copper
functional: MEAM (force field)
incompressibility: 142 GPa
measured: bulk modulus = 136.2 GPa (fcc, 300 K, electromagnetic acoustic resonance)

Na₂NbVS₄ (sodium niobium vanadium sulfide) (P6̄m2)
functional: PBEsol
incompressibility: 82 GPa

LaFe₂Ge (lanthanum iron germanide) (P6₃/mmc)
functional: HSE06
remark: doubtful: the cell isn't fully relaxed
incompressibility: 70 GPa

Ti-Ru-Al compound Ti₃Ru₂Al (P4/mmm), at the lattice parameters of Ti₃Cu₂Al
functional: PET-OMat-S (machine-learned potential)
incompressibility: 150 GPa

B4 In2 P1 Sb5 (Cm)
functional: PET-OMat-S (machine-learned potential)
incompressibility: 67 GPa

C1 Cr6 Se2 (C2/m)
functional: PET-OMat-S (machine-learned potential)
incompressibility: 109 GPa

BaHfSb2O8 (P-3m1)
functional: PBEsol
incompressibility: 62 GPa

Ta-Ru compound Ta₇Ru (I4/mmm)
functional: HSE06
incompressibility: 221 GPa